Simulation summary

When a 2D form of Se₄SnV (biaxially strained in plane by +1.6%) is calculated with PBEsol (remark: doubtful), the net magnetization is 0.13 μB per atom.
We ran r²SCAN on Co₆Ga₂Mn₃Sb [P3̄m1, #164] and found that its density of states within about 0.4 eV of the Fermi energy is 0.516 states/eV per atom and its largest single-site spin moment (m_max) is 3.351 Bohr magnetons.
When O₄TaY [P2₁, #4] is calculated with PBE, the unit cell dimension a is 5.199 Å, the cell parameter along the b axis is 5.222 Å, the c-axis lattice parameter is 5.427 Å, the crystallographic density Dx is 7.597 g/cm3, the avg. NN distance rNN is 2.046 Å and the β (conventional cell) is 97.85 degrees. Experimentally, O4TaY (phase not stated) has a density of 7.5 g/cm³ (Nb-activated phosphor).
When B2 CoFe [Pm-3m] is calculated with PBEsol, the volume is 11.0 Å³/atom. In experiments on it, the volume is 11.66 Å³/atom (diffraction).
We ran PBEsol on SiGe [P63/mmc] and found that its B0 is 82 GPa.
We ran LDA on Mn₂SSe [C2/m, #12] (remark: doubtful: it includes the strain energy of another functional's geometry) and found that its formation energy per atom is -0.28 eV/atom.
When BInP₂ [P3m1, #156] is calculated with r²SCAN, the density of states within about 0.2 eV of the Fermi energy is 0.046 states/eV per atom.
When Co₂Fe₃V₃ [P4̄m2, #115] is calculated with PBEsol, the crystallographic density Dx is 8.006 g/cm3, the avg. NN distance rNN is 2.432 Å, the unit cell dimension a is 4.014 Å, the c-axis lattice parameter is 5.642 Å and the average distance from the V site to its 8 nearest neighbors is 2.456 Å.
We ran PBEsol on tetragonal ZrOS [P4/nmm] (+1.5% biaxial strain in the (001) plane, other dimensions held) and found that its hole effective mass (harmonic mean over directions) is 0.469 m_0.
When FePdRh₂ [P4mm, #99] is calculated with LDA (VWN), the density of states within about 0.2 eV of the Fermi energy is 1.502 states/eV per atom, the average band velocity magnitude at EF is 2.671 10⁵ m/s, the spin polarization P close to the Fermi level is -4.31 % and the largest single-site spin moment (m_max) is 2.798 Bohr magnetons.
When O₅SSn₂ [C2/m, #12] is calculated with MACE-MPA-0 (machine-learned potential), the formation energy per atom is -1.51 eV/atom.
When Fe2Pt3Ni3 [P4mm] (+1.5% biaxial strain in the (001) plane, other dimensions held) is calculated with PBEsol, the net magnetization is 1.16 μB per atom.
When a 2D form of OPb is calculated with PBEsol, the electron affinity χ is 2.05 eV.
We ran PBEsol on InSc3N4 [P-6m2] and found that its volume is 13.6 Å³/atom.
When Ge₃O₈Si [P2/m, #10] is calculated with GW (G0W0@PBE), the calculated band gap Eg is 4.63 eV.
We ran HSE06@PBE on AgHf₂IrSn₂ [R3m, #160] (uniaxial [11̄00] strain of +1.6%) and found that its calculated band gap Eg is 0.89 eV.
When Ge₂Sc₂Te₅ [P3̄m1, #164] (uniaxial [11̄00] strain of +3%) is calculated with optB86b-vdW, the hole effective mass (harmonic mean over directions) is 0.587 m_0.
When SiSn [Pmma, #51] is calculated with PBEsol, the volume is 26.6 Å³/atom.
We ran PBEsol on hcp Cu [P63/mmc] and found that its volume is 11.4 Å³/atom. As measured, Cu (Fm-3m) has a volume of 11.60 Å³/atom (diffraction).
We ran PET-OMat-S (machine-learned potential) on SSe₃Sn₆Te₂ [C2/m, #12] (-2.4% (001) biaxial strain) and found that its volume is 28.3 Å³/atom.
When IMgPV [P4/mmm, #123] is calculated with PBE, the formation energy per atom is -0.07 eV/atom.
When Fe₆NiPd [P4/mmm, #123] (-1.5% (001) biaxial strain) is calculated with EAM (force field) (remark: doubtful: it relaxed to a cell whose proportions differ from the given one's by over 8%), the total energy per atom referenced to zero strain is 2.623 meV per atom and the mean in-plane normal stress in the tension-positive convention is -2.276 GPa.
We ran PBE on Mg₂Ni [I4/mcm, #140] (remark: doubtful) and found that its density of states within about 0.2 eV of the Fermi energy is 0.344 states/eV per atom.
When a sheet of C (-1% uniaxial strain in its plane, at right angles to a shortest lattice vector) is calculated with PBE, the lowest zone-center optical phonon frequency (negative if imaginary) is 874.0 cm^-1.